In experiments on BaO (Fm-3m), the highest zone-centre phonon is 146 cm⁻¹ (infrared TO mode). r2SCAN meta-GGA gives BaO (space group P63mc) (remark: without LO-TO splitting) a top zone-centre optical mode of 374 cm^-1.
r2SCAN+D3(BJ)-ATM predicts that Ca2VI6 (space group P-31m) has a volume per atom of 38.2 Å3/atom.
r2SCAN meta-GGA gives Na2LiAu3C6 (space group R32) a density of 5.123 g/cm^3, an average nearest-neighbor distance of 1.735 angstrom and an a-axis length of 7.193 angstrom.
rev-vdW-DF2 predicts that GaSCl (space group R3m) has a lowest Γ-point phonon frequency excluding acoustic modes (imaginary reported as negative) of 63.52 cm^-1, an orientation-averaged phonon thermal conductivity at 300 K of 5.011 W m⁻¹ K⁻¹, an in-plane (⊥ c) lattice thermal conductivity at 300 K of 6.674 W m⁻¹ K⁻¹ and an isotopically pure lattice thermal conductivity κ_pure at 300 K, averaged over x, y and z of 5.142 W m⁻¹ K⁻¹.
r2SCAN+D3(BJ) predicts that SrCdCu4O6 (space group Pmm2) ((001) in-plane biaxial strain of +1.2%) has a computed energy gap of 0.00 eV.
In the lab, TiAu (Pm-3m) shows a volume of 17.23 Å³/atom (diffraction). N12 gives TiAu (space group P4/mmm) a volume per atom of 16.4 Å3/atom.
HSE06 hybrid DFT predicts that AgLiHgSiS4 (space group I-4) (remark: without LO-TO splitting) has a top zone-centre optical mode of 525 cm^-1.
PBEsol+SOC predicts that AuGaTe2 (space group I-42d) has an elastic stiffness constant C44 of 27.27 GPa, a Hill-averaged Poisson ratio of 0.335, a longitudinal sound speed in the polycrystalline material of 3.332 km/s, a polycrystalline transverse sound velocity of 1.662 km/s and a Debye temperature Θ_D from the average sound velocity of 179.8 K.
DFT-LDA predicts that Au7Zn (space group Fm-3m) has a density of states within about 0.2 eV of the Fermi energy of 0.324 states/eV per atom.
HSE06 hybrid DFT predicts that Sr2Mn2OTe2F2 (space group I4/mmm) (-0.5% uniaxial deformation along [110]) has a computed minimum vertical band gap of 2.738 eV, a largest single-site spin moment (m_max) of 4.261 μB, a strain energy E_s of 0.151 meV per atom and a σ (uniaxial, tension positive) of -0.485 GPa.
When unstrained MgTiO3 (geikielite, R-3) is measured, the band gap is 3.7 eV. HSE06 hybrid DFT predicts that LiNbO3-type MgTiO3 (space group R3c) (+2% uniaxial deformation along [11-20]) has a computed energy gap of 5.07 eV.
DFT (PBEsol) predicts that Mo2Ru (space group Fd-3m) has a volume per atom of 15.2 Å3/atom.
DFT (PBEsol) predicts that ordered AlAs0.5Sb0.5 (space group C222) (remark: doubtful) has a mean clamped-ion dielectric constant of 11.01, an orientation-averaged phonon thermal conductivity at 300 K of 27.09 W m⁻¹ K⁻¹, an isotopically pure lattice thermal conductivity κ_pure at 300 K, averaged over x, y and z of 27.45 W m⁻¹ K⁻¹ and a direction-averaged n(0) of 3.318.
HSE06 hybrid DFT predicts that CaMn2P2 (space group P-3m1) (-1.5% uniaxial deformation along [0001]) (remark: doubtful) has a lowest Γ-point phonon frequency excluding acoustic modes (imaginary reported as negative) of 125.9 cm^-1.
DFT (PBEsol) gives Hf3Rh6Zn2Ga (space group Immm) a volume per atom of 14.9 Å3/atom.
HSE06 hybrid DFT predicts that SrAg5 (space group F-43m) (at 0.5 GPa) (remark: doubtful) has a density of states within about 0.2 eV of the Fermi energy of 0.399 states/eV per atom.